DFT results

DFT (PBEsol) run on SrCaAuAg in Amm2, orthorhombic finished: electron-phonon resistivity at 300 K = 15.2 micro-ohm cm
r2SCAN meta-GGA run on HfTaAg in P4/nmm, tetragonal finished: electron-phonon resistivity at 300 K = 29.3 micro-ohm cm
r2SCAN meta-GGA run on LaPt₃P in P4mm, tetragonal finished: electron-phonon resistivity at 300 K = 45.6 micro-ohm cm
r2SCAN meta-GGA run on ZrTiIr₆ in P4/mmm, tetragonal finished: electron-phonon resistivity at 300 K = 13.7 micro-ohm cm
DFT (PBEsol) run on W2RhAg in I4/mmm finished: electron-phonon resistivity at 300 K = 40.5 micro-ohm cm
r2SCAN meta-GGA run on LaPdGaZn in R3m, rhombohedral finished: electron-phonon resistivity at 300 K = 64.8 micro-ohm cm
DFT (PBEsol) run on Zr₂Ta₂Rh in I4/mmm, tetragonal finished: electron-phonon resistivity at 300 K = 34.4 micro-ohm cm
DFT (PBEsol) run on CuNi₂InSb in P3m1, trigonal finished: electron-phonon resistivity at 300 K = 10.5 micro-ohm cm
DFT (PBEsol) run on Ta₂V₄C₃N₃ in P3m1, trigonal finished: electron-phonon resistivity at 300 K = 49.0 micro-ohm cm
r2SCAN meta-GGA run on TaNbCo₆ in Fm3̄m, cubic finished: electron-phonon resistivity at 300 K = 9.9 micro-ohm cm
r2SCAN meta-GGA run on ZrSb₂ in P4/nmm, tetragonal finished: electron-phonon resistivity at 300 K = 37.0 micro-ohm cm
DFT (PBEsol) run on CaIrGaAl in R3m, rhombohedral finished: electron-phonon resistivity at 300 K = 21.3 micro-ohm cm
DFT (PBEsol) run on ZrNbAlC in P3̄m1, trigonal finished: electron-phonon resistivity at 300 K = 34.4 micro-ohm cm
r2SCAN meta-GGA run on AgTaPt₂ in Pmm2, orthorhombic finished: electron-phonon resistivity at 300 K = 17.4 micro-ohm cm
DFT (PBEsol) run on Ni₂CuIn₃ in Cmmm, orthorhombic finished: electron-phonon resistivity at 300 K = 7.4 micro-ohm cm
DFT (PBEsol) run on V2AlC in R-3m, on the lattice of Ti2AlC finished: electron-phonon resistivity at 300 K = 46.8 micro-ohm cm [experiment: unstrained V2AlC (P63/mmc): resistivity 26 μΩ cm (295 K)]